Task: estimate the HSE06 hybrid DFT result for AuBa₂I₃ (P2₁/m).
Answer: calculated least direct gap 2.01 eV and calculated band gap with spin-orbit coupling 1.97 eV

Task: estimate the r²SCAN+rVV10 result for Ag₇GaMnSe₈Sn₃Te₄ (P1).
Answer: density 5.87 g/cm³, energy above competing phases 67 meV/atom and cohesive energy 3.23 eV/atom

Q: What does DD-RSH-CAM with spin-orbit coupling give for AsGa₂GeP₃Zn (Cmc2₁)?
A: The calculated excess of the least direct gap over the band gap by DD-RSH-CAM is 0.00 eV.

Q: What does GW (G₀W₀@r²SCAN) give for KNdTe₂ (R3̄m) (start: r²SCAN) (remark: 4f levels left out)?
A: The calculated band gap is 2.66 eV.

Q: What does first-order quasi-harmonic phonons in HSE06+D3 (with r²SCAN's k-mesh correction) give for orthorhombic AgGaS₂?
A: The volume at 300 K with vibrations by HSE06 is 21.10 Å³ per atom and the share of the positive part of the expansion at 300 K that modes with a negative Grüneisen parameter cancel, by HSE06 is 21 %.
Measurements on AgGaS2 (I-42d) find a volume of 21.30 Å³/atom (diffraction).

Q: What does r²SCAN+rVV10 give for the (0001) surface plane of ikunolite (Bi₄S₃)?
A: The surface energy is 0.19 J/m2.

Task: estimate the r2SCAN meta-GGA result for MnGeO4 (P42/m).
Answer: formation energy -1.87 eV/atom

Q: What does the study of adsorption in HSE06+D4 (starting from r²SCAN's structures) give for an Al₁₁Ti₅(001) slab (C2/m)?
A: The adsorption energy of H by HSE06+D4 is -0.60 eV, the adsorption energy of N by HSE06+D4 is -1.54 eV and the adsorption energy of H less that of N by HSE06+D4 is 0.94 eV.

Q: What does r2SCAN meta-GGA give for Na2BaCrO5 (I4/mcm) (remark: the magnetic order is undecided)?
A: The net magnetic moment is 0.00 μB/atom.

Q: What does DFT-LDA give for ScZrW2MoC5 (Pm)?
A: The shear modulus is 193 GPa and the Young's modulus is 483 GPa.

Q: What does r2SCAN meta-GGA give for Ag₂Ba₂O₂Se₂Zn (Cmce)?
A: The net magnetic moment is 0.00 μB/atom.

Q: What does r2SCAN meta-GGA give for AlGa₂InO₆ (C2/c)?
A: The volume is 11.0 Å³/atom.

Q: What does r2SCAN meta-GGA give for an Al₄CoRa(001) slab (Pmma) (non-spin-polarized)?
A: The work function is 1.69 eV.

Task: estimate the r2SCAN meta-GGA result for AlCsS₂ (C2/c).
Answer: bulk modulus 17 GPa

Q: What does r2SCAN meta-GGA give for Ga₅IrTi (P4/mmm)?
A: The formation energy is -0.41 eV/atom.

Q: What does r²SCAN+rVV10 give for S₄Se₁₀V₆W (R3)?
A: The density is 5.64 g/cm³, the energy above competing phases is 42 meV/atom, the cohesive energy is 4.54 eV/atom and the states at Fermi level is 0.13 per eV per atom.

Q: What does r²SCAN+rVV10 give for Cd₁₃Li₂Sn₂Te₁₆ (P4̄2m)?
A: The volume is 34.7 Å³/atom.

Task: estimate the r2SCAN meta-GGA result for Ag₆As₂Sr (P4/mmm).
Answer: shear modulus 23 GPa and Young's modulus 62 GPa

Q: What does r2SCAN meta-GGA give for Hf₂N₃Ti (P3̄m1)?
A: The shear modulus is 176 GPa and the Young's modulus is 435 GPa.

Q: What does r²SCAN+rVV10 give for In₄PbTe₃ (I4/mcm)?
A: The shear modulus is 17 GPa and the Young's modulus is 43 GPa.

Task: estimate the an optimally tuned hybrid (PBE-based) result for layered α-AlLiO₂.
Answer: calculated excess of the least direct gap over the band gap, by the optimally tuned hybrid 0.10 eV, tuned share of exact exchange at short range 35.6 % and spread of the Wannier function that it's tuned on 0.85 Å²

Task: estimate the r2SCAN meta-GGA result for the (011) surface of FeVO4 (Cmcm).
Answer: surface energy 0.52 J/m2

Task: estimate the r²SCAN+rVV10 result for Mg2Ge3As2Te (P-4m2).
Answer: net magnetic moment 0.00 μB/atom

Q: What does r²SCAN+U give for the point defect Oᵢ in CoLa₁₆Ni₇O₃₂ (P2/m)?
A: The binding energy of one added O atom is 0.62 eV, the volume that one added O atom takes up is 1.5 Å³, the change of the cell's net moment with one O atom added is 2 μB and the size of the change of volume on adding one O atom is 1.5 Å³.

Q: What does r2SCAN meta-GGA give for K2NaInSb2 (Ibam)?
A: The electronic permittivity by r2SCAN is 7.47.

Q: What does r2SCAN meta-GGA give for B₄HfMg (P6/mmm)?
A: The net magnetic moment is 0.00 μB/atom.

Q: What does r2SCAN meta-GGA give for Ga₆La₄Rh₇ (Im3̄m)?
A: The net magnetic moment is 0.00 μB/atom.

Task: estimate the r2SCAN meta-GGA result for Pd₂S₆Ta₃ (P6₃/mmc).
Answer: shear modulus 29 GPa and Young's modulus 80 GPa

Task: estimate the r²SCAN+rVV10 result for BeCl₁₂Hf₆ (R3̄).
Answer: density 5.88 g/cm³ and cohesive energy 5.00 eV/atom

Task: estimate the r2SCAN meta-GGA result for Sn6Sb4OTe (Cm).
Answer: formation energy -0.14 eV/atom

Q: What does r²SCAN+rVV10 give for GaAlSb2 (R3m)?
A: The volume is 28.8 Å³/atom.

Task: estimate the r²SCAN+rVV10 result for HgSe₇Sn₃ (R3̄).
Answer: net magnetic moment 0.00 μB/atom